crystal; symmetry; system; method; remark; result; measured
4H-SiC; -; -; Tersoff (force field); -; volume 10 Å³ per atom; SiC (R3m): volume = 10.35 Å³/atom (diffraction)
GaIn3As4; P-3m1; -; DFT-r2SCAN; -; lowest optical phonon at the zone centre (negative if imaginary) 37.37 cm⁻¹; -
In2Al2N3As; Cm, No. 8; -; DFT-r2SCAN; -; "density 5.346 g/cm³; mean distance to the nearest neighbour 2.032 Å; lattice constant a 12.81 Å; lattice constant b 3.538 Å; lattice constant c 6.092 Å; β of the conventional cell 115.6 °"; -
MgCdHg2SeTe3; Cm, No. 8; -; DFT-PBEsol; -; volume 33 Å³ per atom; -
SbSeCl; P3m1; -; PBE0; -; calculated smallest direct gap 1.982 eV; -
In4Al3P6As; Cm, No. 8; -; PET-MAD-S 1.6 (machine-learned potential); -; volume 24 Å³ per atom; -
NbTaAl6; P4/mmm; -; DFT-r2SCAN; -; formation energy -0.4 eV per atom; -
Na2MgCdAs2; P-4m2; -; mBJ; -; mean electron effective mass 0.15 electron masses; -
ordered MoSi0.5Ge1.5; Amm2, No. 38; -; DFT-HSE06; without LO-TO splitting; highest zone-center phonon frequency 355 cm⁻¹; -
ordered La3As1.5P0.5; Cm, No. 8; -; DFT-PBEsol; -; lowest optical phonon at the zone centre (negative if imaginary) 62.10 cm⁻¹; -
Ba2Au3Ga; Pmm2; -; DFT-HSE06; -; volume 29 Å³ per atom; -
NbRhCu4 intermetallic; F-43m, No. 216; -; DFT-r2SCAN; -; density of states within about 0.2 eV of the Fermi level 0.292 states/eV per atom; -
ordered Sn0.25Si0.5Ge0.25; Imm2, No. 44; -; DFT-PBEsol; -; volume 24 Å³ per atom; -
Ac2SH4; R-3m, No. 166; -; DFT (LDA); without LO-TO splitting; highest zone-center phonon frequency 1133 cm⁻¹; -
BeHg2Se3 (beryllium mercury selenide); Cmc21, No. 36; -; MACE-MPA-0+D3(BJ) (machine-learned potential); -; bulk modulus 60 GPa; -
ordered In0.5Al0.5Sb; P3m1, No. 156; +1.5% isotropic strain within the (11-20) plane; DFT-r2SCAN; -; "lattice constant a 4.527 Å; lattice constant c 7.513 Å; density 4.857 g/cm³; mean distance to the nearest neighbour 2.739 Å; shortest distance from Sb to its first shell of neighbours 2.708 Å; longest distance from Sb to its first shell of neighbours 2.871 Å"; -
ordered InP0.4As0.6; Imm2, No. 44; -; PET-OMat-S+D3(BJ) (machine-learned potential); -; elastic Debye temperature 254.2 K; -
c-BN; -; uniaxial [001] strain of -1%; DFT-r2SCAN; without LO-TO splitting; highest zone-center phonon frequency 1057 cm⁻¹; unstrained BN (zinc blende (cubic), F-43m): highest zone-centre phonon = 1056 cm⁻¹ (Raman scattering)
La2Al2Se (lanthanum aluminum selenide); R-3m, No. 166; -; DFT-HSE06; -; volume 27 Å³ per atom; -
NbCu2 intermetallic; I4/mmm, No. 139; -; DFT-HSE06; -; bulk modulus 148 GPa; -
Fr2K2OBrCl; I4mm; -; DFT-r2SCAN; -; volume 36 Å³ per atom; -
WIr3 intermetallic; Pm-3m, No. 221; -; HISS; -; volume 14 Å³ per atom; WIr3 (P63/mmc): volume = 14.35 Å³/atom (diffraction)
Rb2Sb2STe3; P1, No. 1; -; r²SCAN+D3(BJ)-ATM; -; "mean electronic relative permittivity 6.390; long-wavelength refractive index (mean over directions) 2.528"; -
BaPdCuGa; R3m; -1.5% biaxial strain in the (0001) plane; DFT-HSE06; -; "density of states within about 0.2 eV of the Fermi level 0.569 states/eV per atom; mean Fermi velocity 5.730 10⁵ m/s; mean in-plane stress, positive in tension -2.359 GPa"; -
CoRuPd2Si2; P-4m2; -; PET-OMat-S (machine-learned potential); -; volume 14 Å³ per atom; -
Y2S2BrI; Pmm2, No. 25; -; PET-OMat-S+D3(BJ) (machine-learned potential); -; formation energy -2.1 eV per atom; -
CaGaInS4 (calcium gallium indium sulfide); P4/nbm, No. 125; -; LMBJ; -; mean electron effective mass 0.46 electron masses; -
Hf8Ag2CuNi intermetallic; I4/mmm, No. 139; -; vdW-DF-cx; -; volume 19 Å³ per atom; -
CaNi3ZnAl intermetallic; P2/m, No. 10; -; vdW-DF; -; formation energy -0.4 eV per atom; -
InGaBP3; P63mc, No. 186; -1% isotropic strain within the (0001) plane; r²SCAN+rVV10; -; "energy relative to the unstrained cell 2.245 meV/atom; mean in-plane stress, positive in tension -1.951 GPa"; -
Ga2Te3 (gallium telluride); Cm, No. 8; -; GW (G₀W₀@HSE06); -; calculated band gap 1.1 eV; Ga2Te3 (sphalerite, F-43m): band gap = 1.35 eV (298 K)
CdIn2SiO6; R-3, No. 148; -; DFT-PBEsol; -; calculated band gap 1.2 eV; -